Calculated properties

In experiments on CrB2 (P6/mmm), the work function is 3.18 eV. According to r2SCAN, the (11-20) facet of chromium diboride (CrB2) (R-3m) (thickness t = 8.7 Å) (remark: doubtful) has a work function of 5.14 eV.
At the rVV10 level, neutral V_Se (site 4 of 4) in tantalum platinum selenide (TaPt3Se8) (P-3m1) (36-atom supercell) (remark: doubtful: the cells may differ in a second way, such as a distortion that only some of them made, so their differences needn't come from the stated change) shows an average DOS within approximately ±0.4 eV of the Fermi level of 0.307 states/eV per atom.
As measured, HfB2 (P6/mmm) has a = 3.141, c = 3.47 Å (ZrB2 type, hexagonal, X-ray diffraction) and a density of 11.19 g/cm³. At the r2SCAN level, AlB2-type HfB2 (P6/mmm) shows a unit-cell parameter a of 3.134 angstrom, a lattice parameter c of 3.477 angstrom, a D_calc of 11.23 g/cc, a mean nearest-neighbour (NN) spacing of 2.043 angstrom and an average nearest-neighbor distance around B (CN = 3) of 1.809 angstrom.
At the PBEsol level, the (100) facet of calcium nickel antimonide (CaNi3Sb2) (C2/m) (thickness t = 21.3 Å) shows a work function of 4.07 eV.
According to PBEsol, Br_Cl in GdWO4Cl (C2/m) (1/4 substitution) has a unit-cell parameter a of 10.36 angstrom, a b-axis lattice constant of 7.329 angstrom, a lattice parameter c of 6.876 angstrom, an average distance from the impurity site to the 2 nearest atoms of 2.883 angstrom and a relative change in volume per atom of 0.583 %.
According to PBEsol+DMFT, a (010)-oriented intermetallic RhCoCuAl3 surface (Amm2) (thickness t = 8.3 Å) has a maximum long-time d-shell magnetic moment in the paramagnetic phase of 0.243 μ_B, a highest instantaneous on-site magnetic moment of the d electrons of 1.373 μ_B and a QP mass enhancement of 1.282.
At the r2SCAN level, Mn_Mo in intermetallic TiMoNi2Al4 (Pmm2) (1/4 substitution) shows a unit-cell parameter a of 2.843 angstrom, a b-axis lattice constant of 4.320 angstrom, a lattice parameter c of 8.954 angstrom, an average distance from the impurity site to the 12 nearest atoms of 2.755 angstrom and a relative change in volume per atom of -0.397 %.
According to HSE06, Cd2Zn2Hg2S3Se3 (Cm) has a calculated E_gap of 1.32 eV.
At the r2SCAN level, Mg_Ni in B20 nickel monosilicide (1/16 substitution) shows a substitution energy E_sub of 2.67 eV.
According to optPBE-vdW, a (001)-oriented PdGeBi surface (C2/m) (thickness t = 15.0 Å) (remark: doubtful: it includes the strain energy of another functional's geometry) has an E_surf of 0.63 J/m^2.
At the PBEsol level, Ru_Ta (site 2 of 2) in bismuth tantalum oxide (Bi4Ta2O11) (P-1) (1/4 substitution) (remark: doubtful: two programs disagree under PBEsol) shows a highest spin moment of any atom of 1.526 μ_B.
According to r2SCAN, a (010)-oriented BaSI surface (C2/m) (thickness t = 9.5 Å) has a VBM depth below vacuum of 4.55 eV.
At the HSEsol level, the (010) surface of Ta3Nb2Fe (Cmmm) (13.5 Å film) shows an average DOS within approximately ±0.2 eV of the Fermi level of 0.985 states/eV per atom, a spin polarisation of the electronic states near the Fermi level of -0.98 % and a highest spin moment of any atom of 2.943 μ_B.
At the PBEsol level, neutral He_i in intermetallic ZrTaMo14 (Cmmm) (relative to the pure elements, supercell of 32 atoms) shows a ΔEf of 4.62 eV.
Measurements on undoped CdGeAs2 (I-42d) find a band gap of 0.57 eV. At the PBE0-1/3 level, Ca_Cd in chalcopyrite cadmium germanium arsenide (I-42d) (1/10 substitution) shows a calculated largest gap near EF of 1.603 eV and a calculated HOMO-LUMO gap of 1.603 eV.
At the BEEF-vdW level, F substituting for O (site 1 of 4) in CuZnP2O7 (C2) (1 in 28) (remark: doubtful: the cell's symmetry or starting geometry may have kept it from a lower structure) shows a highest spin moment of any atom of 0.547 μ_B.